First-principles data

According to hybrid DFT (HSE06), NaScSn (Pnma) has a calculated direct band gap of 1.04 eV.
According to an optimally tuned hybrid with spin-orbit coupling, Rb2Te2 (P2/m) has a calculated energy gap of 1.95 eV.
According to r2SCANh, Ag3CuS2 (C2/m) has a calculated energy gap of 1.87 eV. Experiment gives Ag3CuS2 (room-temperature tetragonal, I41/amd) a band gap of 1.05 eV (powder, 300 K, diffuse reflectance).
At the DFT (r2SCAN) level, KFeO3 (R-3) shows a theoretical density of 3.65 g cm⁻³ and a cohesive energy (E_coh) of 4.27 eV per atom.
At the DFT (r2SCAN) level, double perovskite Cs2NaScF6 shows a high-frequency dielectric constant ε∞ (r2SCAN) of 2.29.
At the hybrid DFT (HSE06) level, scheelite-type PbWO4 (I4_1/a) shows a calculated direct band gap of 4.44 eV and a calculated band-gap energy (incl. SOC) of 4.07 eV. In the lab, PbWO4 (I41/a) shows an optical gap of 4.2 eV (room-temperature reflectance maximum) and a band gap of 3.9 eV (scheelite).
At the DFT (r2SCAN) level, TcF4 (Cmce) shows a formation energy of -2.32 eV per atom.
According to DFT (r2SCAN), Al3AsP2 (Cmc2_1) has a theoretical density of 2.84 g cm⁻³, a formation energy with respect to competing phases of 7 meV per atom and a cohesive energy (E_coh) of 4.11 eV per atom.
According to r2SCAN+rVV10, MnPtSe3 (C2/m) has a formation energy of -0.44 eV per atom.
At the DFT (r2SCAN) level, Cu3Co3O8 (Pmm2) shows a net magnetization of 0.08 μB per atom.
According to r2SCAN+U, BaMn2AcO6 (Fm-3m) has a bulk modulus B of 172 GPa.
According to r2SCAN+D3, 3R-Ta2CS2 (R-3m) has a net magnetization of 0.00 μB per atom.